SG4 predicts that the Te<sub>Bi</sub> defect in RbGaBiH in P3m1 (16.7% Te) has a calculated occupied-unoccupied gap of 0.000 eV.
r2SCAN meta-GGA gives the Cs<sub>Fr</sub> defect in FrVTe<sub>2</sub> in C2/c (12.5% Cs) a total spin moment m<sub>s</sub> of the cell of 16 μ_B and a maximum site-projected spin moment of 2.105 μ_B.
N12-SX gives a (0001)-oriented Cs<sub>3</sub>Bi<sub>2</sub>Cl<sub>9</sub> surface in P321 (9.4 Å film) a calculated E<sub>g</sub>^dir of 4.232 eV. In the lab, bulk Cs3Bi2Cl9 (Pnma) shows a smallest direct gap of 4.42 eV (295 K, continuum onset).
HSE06 hybrid DFT gives a (110)-oriented BeCN<sub>2</sub> surface in I-42d (8.1 Å film) a mean nearest-neighbour (NN) spacing of 1.322 Å, an extent of the slab's atomic coordinates along the surface normal of 6.623 Å and a closest atom–atom distance of 1.175 Å.
HSE06+D3(BJ) gives a 2D sheet of ordered InTe<sub>0.25</sub>Se<sub>0.375</sub>S<sub>0.375</sub> in Cm (1 layer) a calculated bandgap of 1.98 eV.
PET-OMat-S (machine-learned potential) gives the neutral V<sub>N</sub> defect (site 2 of 4) in ordered In<sub>0.75</sub>Al<sub>0.25</sub>N in Pmn2<sub>1</sub> (32-atom cell, from the pure elements) a formation energy E<sub>f</sub> of 1.75 eV.
r2SCAN meta-GGA predicts that ordered Na<sub>0.5</sub>Li<sub>0.5</sub>RaAgAs<sub>2</sub> in C222 has a D(E) averaged from about 0.4 eV below to about 0.4 eV above E<sub>F</sub> of 0.159 states/eV per atom, a Voigt–Reuss–Hill shear modulus of 30.35 GPa, an E<sub>Hill</sub> of 75.13 GPa, a mixing enthalpy with respect to I-4m2 LiRaAgAs<sub>2</sub> and I-4m2 NaRaAgAs<sub>2</sub> of 0.079 meV atom⁻¹, a ν<sub>VRH</sub> of 0.238 and an aggregate compressional wave velocity V<sub>P</sub> of 3.620 km s⁻¹.
DFT (PBEsol) gives Cs<sub>2</sub>Ni<sub>3</sub>S<sub>4</sub> in P6<sub>3</sub>/mmc a calculated max. energy gap near E<sub>F</sub> of 0.851 eV and a calculated occupied-unoccupied gap of 0.851 eV.